Calculated properties

Task: estimate the MACE-MPA-0 (machine-learned potential) result for CuScOTe (P4/nmm).
Answer: C44 13.47 GPa, VRH Poisson's ratio 0.330, speed of sound (longitudinal, polycrystalline) 4.204 km s⁻¹, isotropic aggregate VS 2.118 km s⁻¹ and Debye temperature ΘD from the average sound velocity 273.5 K

Task: estimate the PBEsol result for GaNi2Al (Fm-3m).
Answer: C44 115.3 GPa and VRH Poisson's ratio 0.342

Task: estimate the rVV10 result for InSnCrCl6 (P3).
Answer: C44 3.53 GPa and VRH Poisson's ratio 0.339

Task: estimate the rVV10 result for SnGeTe2 (P4/mmm).
Answer: C44 19.19 GPa, VRH Poisson's ratio 0.213, speed of sound (longitudinal, polycrystalline) 3.773 km s⁻¹, isotropic aggregate VS 2.278 km s⁻¹ and Debye temperature ΘD from the average sound velocity 237.7 K

Q: What does SevenNet-0 (machine-learned potential) give for PtAlNi (P3m1)?
A: The C44 is 29.52 GPa, the VRH Poisson's ratio is 0.415, the speed of sound (longitudinal, polycrystalline) is 4.505 km s⁻¹, the isotropic aggregate VS is 1.716 km s⁻¹ and the Debye temperature ΘD from the average sound velocity is 240.2 K.

Task: estimate the vdW-DF3-opt1 result for AgAuSn (F-43m).
Answer: C44 7.45 GPa, VRH Poisson's ratio 0.469, speed of sound (longitudinal, polycrystalline) 2.959 km s⁻¹, isotropic aggregate VS 0.710 km s⁻¹ and Debye temperature ΘD from the average sound velocity 86.09 K

Q: What does MACE-MPA-0 (machine-learned potential) give for SrFeAlSe4 (P4/nbm)?
A: The C44 is 9.95 GPa, the VRH Poisson's ratio is 0.304, the speed of sound (longitudinal, polycrystalline) is 3.190 km s⁻¹, the isotropic aggregate VS is 1.692 km s⁻¹ and the Debye temperature ΘD from the average sound velocity is 187.3 K.

Task: estimate the PET-MAD-S 1.6 (machine-learned potential) result for KLiZnS2 (I-4m2) (same cell size and shape as RbLiZnS2).
Answer: C44 3.94 GPa and VRH Poisson's ratio 0.284

Q: What does SevenNet-l3i5 (machine-learned potential) give for CoBi2O6 (P-31m)?
A: The C44 is 24.81 GPa, the VRH Poisson's ratio is 0.358, the speed of sound (longitudinal, polycrystalline) is 3.999 km s⁻¹, the isotropic aggregate VS is 1.883 km s⁻¹ and the Debye temperature ΘD from the average sound velocity is 265.8 K.

Q: What does MACE-MPA-0 (machine-learned potential) give for ZrCo4Al5 (P4/mmm)?
A: The C44 is 123.4 GPa, the VRH Poisson's ratio is 0.252, the speed of sound (longitudinal, polycrystalline) is 7.041 km s⁻¹, the isotropic aggregate VS is 4.054 km s⁻¹ and the Debye temperature ΘD from the average sound velocity is 571.5 K.

Q: What does PBEsol give for hexagonal-diamond germanium (P6_3/mmc)?
A: The C44 is 38.31 GPa, the VRH Poisson's ratio is 0.216, the empirical-model Hv is 7.012 GPa, the speed of sound (longitudinal, polycrystalline) is 4.922 km s⁻¹, the isotropic aggregate VS is 2.962 km s⁻¹ and the Debye temperature ΘD from the average sound velocity is 344.0 K.
In experiments on Ge (Fd-3m), the Poisson's ratio is 0.207 (isotropic average of measured elastic constants), the longitudinal speed of sound is 5.18 km/s (293 K), the transverse speed of sound is 3.18 km/s (298 K, quasi-isotropic) and the Debye temperature is 375 K (0 K, from elastic constants). In experiments on Ge (diamond, Fd-3m), the Knoop hardness is 780 kgf/mm² (300 K).

Task: estimate the MACE-MPA-0 (machine-learned potential) result for PbB2S4 (I422).
Answer: C44 24.19 GPa, VRH Poisson's ratio 0.262, speed of sound (longitudinal, polycrystalline) 4.321 km s⁻¹, isotropic aggregate VS 2.452 km s⁻¹ and Debye temperature ΘD from the average sound velocity 301.1 K

Task: estimate the PET-OMat-S (machine-learned potential) result for Mg2Zn5S5Se2 (R3m).
Answer: C44 21.40 GPa, VRH Poisson's ratio 0.309, speed of sound (longitudinal, polycrystalline) 5.039 km s⁻¹, isotropic aggregate VS 2.648 km s⁻¹ and Debye temperature ΘD from the average sound velocity 314.6 K

Task: estimate the PET-OMat-S (machine-learned potential) result for Mg4MnSTe4 (I-4).
Answer: C44 17.98 GPa, VRH Poisson's ratio 0.354, speed of sound (longitudinal, polycrystalline) 3.840 km s⁻¹, isotropic aggregate VS 1.827 km s⁻¹ and Debye temperature ΘD from the average sound velocity 194.1 K

Q: What does MACE-MPA-0 (machine-learned potential) give for Hf5Os4Co (P4/mmm)?
A: The C44 is 92.76 GPa, the VRH Poisson's ratio is 0.299, the speed of sound (longitudinal, polycrystalline) is 4.502 km s⁻¹, the isotropic aggregate VS is 2.410 km s⁻¹ and the Debye temperature ΘD from the average sound velocity is 312.1 K.

Q: What does MACE-MPA-0 (machine-learned potential) give for Ca2LiGe3Al4 (P-4m2)?
A: The C44 is 5.33 GPa, the VRH Poisson's ratio is 0.380, the speed of sound (longitudinal, polycrystalline) is 4.359 km s⁻¹, the isotropic aggregate VS is 1.916 km s⁻¹ and the Debye temperature ΘD from the average sound velocity is 236.6 K.

Task: estimate the r²SCAN result for CoMn2TiO6 (R3).
Answer: C44 63.39 GPa, largest on-site spin moment 4.138 μ_B, VRH Poisson's ratio 0.321, speed of sound (longitudinal, polycrystalline) 7.529 km s⁻¹, isotropic aggregate VS 3.868 km s⁻¹ and Debye temperature ΘD from the average sound velocity 597.3 K

Q: What does MACE-MPA-0 (machine-learned potential) give for Cr2TiZr2N5 (R3m)?
A: The C44 is 125.5 GPa, the VRH Poisson's ratio is 0.295, the speed of sound (longitudinal, polycrystalline) is 7.536 km s⁻¹, the isotropic aggregate VS is 4.065 km s⁻¹ and the Debye temperature ΘD from the average sound velocity is 624.8 K.

Task: estimate the PBEsol result for BaMgO2 (P4/mmm).
Answer: C44 50.63 GPa, VRH Poisson's ratio 0.276, speed of sound (longitudinal, polycrystalline) 5.693 km s⁻¹, isotropic aggregate VS 3.168 km s⁻¹ and Debye temperature ΘD from the average sound velocity 413.4 K

Q: What does SevenNet-0 (machine-learned potential) give for Sr2ZnH6 (P-3m1)?
A: The C44 is 20.62 GPa, the VRH Poisson's ratio is 0.244, the speed of sound (longitudinal, polycrystalline) is 4.193 km s⁻¹, the isotropic aggregate VS is 2.438 km s⁻¹ and the Debye temperature ΘD from the average sound velocity is 355.0 K.

Task: estimate the LDA result for rock-salt zirconium carbide (Fm-3m).
Answer: C44 158.2 GPa, VRH Poisson's ratio 0.212, speed of sound (longitudinal, polycrystalline) 8.396 km s⁻¹, isotropic aggregate VS 5.076 km s⁻¹ and Debye temperature ΘD from the average sound velocity 718.8 K
As measured, ZrC (Fm-3m) has a C44 of 159.3 GPa (single crystal, 298 K, carbon-deficient, ZrC0.89 to ZrC0.94), a Poisson's ratio of 0.2 (face-centred cubic), a longitudinal speed of sound of 8.24 km/s (298 K) and a Debye temperature of 649 K (calorimetric, per gram-atom of alloy, low-temperature heat capacity).

Q: What does PBEsol give for VFe3 (Pm-3n) (remark: doubtful)?
A: The C44 is 58.78 GPa, the largest on-site spin moment is 2.009 μ_B, the VRH Poisson's ratio is 0.307, the speed of sound (longitudinal, polycrystalline) is 6.424 km s⁻¹, the isotropic aggregate VS is 3.387 km s⁻¹ and the Debye temperature ΘD from the average sound velocity is 501.1 K.

Q: What does PET-OMat-S (machine-learned potential) give for Hf2OsIn (P4/mmm) (same cell size and shape as Hf2FeIn)?
A: The C44 is 51.39 GPa, the VRH Poisson's ratio is 0.350, the speed of sound (longitudinal, polycrystalline) is 3.915 km s⁻¹, the isotropic aggregate VS is 1.882 km s⁻¹ and the Debye temperature ΘD from the average sound velocity is 236.8 K.

Task: estimate the SevenNet-l3i5 (machine-learned potential) result for LaBiIn2O6 (P-6m2).
Answer: C44 56.44 GPa, VRH Poisson's ratio 0.336, speed of sound (longitudinal, polycrystalline) 5.159 km s⁻¹, isotropic aggregate VS 2.562 km s⁻¹ and Debye temperature ΘD from the average sound velocity 340.6 K